Computed values

## barium lutetium ruthenium oxide (Ba$_2$LuRuO$_6$) in Fm$\bar{3}$m, #225, relaxed from R$\bar{3}$
r²SCAN results
remark: not the ground state
ΔH$_f$: -2.80 eV atom⁻¹

## HfSi$_3$O$_8$ in C2/m, #12
r²SCAN results
volume per atom: 8.9 Å³/atom

## enargite-type Cu$_3$PSe$_4$
PBE0 results
calculated lowest direct bandgap: 1.957 eV
measured: band gap 1.35 eV (optical band gap)

## hafnium aluminum nitride (Hf$_2$AlN) in R3m, #160
PET-OMAD-S (machine-learned potential) results
remark: without LO-TO splitting
highest-frequency Γ mode without LO–TO splitting: 520 1/cm

## PbBrCl in Cmmm, #65, lattice parameters set to CaBrCl values
PBEsol results
lowest optical phonon frequency at Γ (imaginary shown as negative): -63.05 1/cm

## β-PbCsBr$_3$, uniaxially strained by -1% along [001]
r²SCAN results
m$_h$* (harmonic average over directions): 0.233 m_e
energy relative to the unstrained structure: 0.591 meV per atom
uniaxial normal stress (compression negative): -0.442 GPa
measured: unstrained PbCsBr3 (Pnma): hole mass 0.26 m_e (angle-resolved photoelectron spectroscopy)

## La4AsPTe2 in Pmm2, -3% biaxial strain in the (001) plane
PBEsol results
volume per atom: 29.0 Å³/atom

## rubidium lithium chromium hydride (Rb$_2$LiCrH$_6$) in P$\bar{3}$m1, #164
HSE06 results
largest atomic spin magnetic moment: 2.986 Bohr magnetons

## BaNiO2 in Cmcm, +0.8% equibiaxial strain in (100)
r²SCAN results
calculated band gap E$_g$: 0.87 eV

## pyrochlore Sc$_2$Si$_2$O$_7$
WC results
calculated band gap E$_g$: 3.77 eV

## C$_{28}$H$_{26}$Pb$_2$ in P$\bar{1}$, #2
M08-SO results
calculated lowest direct bandgap: 3.659 eV

## W3MnSe8 in R-3m
r²SCAN+rVV10 results
ΔH$_f$: -0.38 eV atom⁻¹

## C16H30Si2 in P-1
rVV10 results
remark: without LO-TO splitting
highest-frequency Γ mode without LO–TO splitting: 3040 1/cm

## Co$_2$SiGe in Cm, #8, uniaxially strained by -1.6% along [001]
r²SCAN results
maximum distance from Si to its first-shell neighbors: 2.843 Å
strain averaged over the two transverse directions: 0.504 %

## Gd$_2$Rh$_3$Al intermetallic in R$\bar{3}$m, #166, pressure: 7.5 GPa
r²SCAN results
volume per atom: 17.1 Å³/atom

## C10H6O6 in C2/c, at 3 GPa
rVV10 results
effective mass of electrons: 2.45 m_e

## WNb intermetallic in Cmm2, #35
r²SCAN results
density of electronic states g(E) within roughly 0.2 eV on either side of the Fermi level: 0.673 states/eV per atom

## Ruddlesden-Popper Sr2SnO4 in I4/mmm, -2% uniaxial strain along [110]
r²SCAN results
volume per atom: 14.8 Å³/atom

## francium potassium iodide (Fr$_2$KI$_3$) in P$\bar{3}$m1, #164, P3m1 ordering, 33% unlike pairs
HSE06 results
E$_{rel}$ (reference: P$\bar{3}$m1 ordering, 33% unlike pairs): 0.469 meV per atom

## IrRu$_5$ intermetallic in Cmmm, #65
LDA results
calculated band gap E$_g$: 0.00 eV

## Fe2NiAl3 in P4/mmm
PET-OMat-S (machine-learned potential) results
G$_{VRH}$: 89.78 GPa
Young's modulus (Voigt–Reuss–Hill average): 228.2 GPa
elastic tensor component C$_{11}$: 227.8 GPa
elastic tensor component C$_{12}$: 145.5 GPa
elastic tensor component C$_{13}$: 123.1 GPa
elastic tensor component C$_{33}$: 257.8 GPa

## C16H11N3 in P-1, at 2 GPa
r²SCAN+D3(BJ) results
calculated band gap E$_g$: 1.73 eV

## Na$_4$SO$_5$ in I4, #79
MACE-MPA-0 (machine-learned potential) results
remark: doubtful: the cell is unstable against strain in DFT
elastic tensor component C$_{11}$: 31.31 GPa
elastic tensor component C$_{12}$: 54.09 GPa
elastic tensor component C$_{13}$: 29.33 GPa
elastic tensor component C$_{33}$: 78.15 GPa
elastic tensor component C$_{44}$: 39.54 GPa

## zinc mercury sulfide (ZnHg$_2$S$_3$) in Cc, #9
r²SCAN results
ΔH$_f$: -0.45 eV atom⁻¹

## beta-CdUO$_4$, uniaxially strained by +1.6% along [001]
r²SCAN results
low-frequency dielectric constant: 14.9

## Ti5SnSi2 in I4/mcm
r²SCAN results
ΔH$_f$: -0.64 eV atom⁻¹

## SrSbS$_4$ in P$\bar{1}$, #2, +3% (001) biaxial strain
MACE-MPA-0 (machine-learned potential) results
energy relative to the unstrained structure: 3.190 meV per atom
average in-plane stress (σ$_{xx}$ + σ$_{yy}$)/2 (tensile > 0): 0.608 GPa

## Pd$_2$Ba$_2$SeS$_3$ in C2, #5
rSCAN results
remark: doubtful: it includes the strain energy of another functional's geometry
energy relative to the ordered Pm structure: -1.823 meV per atom

## Ag4CaBi2 in C2/m
PBEsol results
density of electronic states g(E) within roughly 0.2 eV on either side of the Fermi level: 0.187 states/eV per atom

## Hg$_4$SSe$_2$Te in C2, #5
Stillinger-Weber (force field) results
incompressibility: 52 GPa

## Mn$_6$C$_2$O in Cmmm, #65
HSE06 results
calculated band gap E$_g$: 0.00 eV

## LaRhGa intermetallic in P$\bar{6}$2m, #189
MACE-MPA-0 (machine-learned potential) results
remark: without LO-TO splitting
highest-frequency Γ mode without LO–TO splitting: 167 1/cm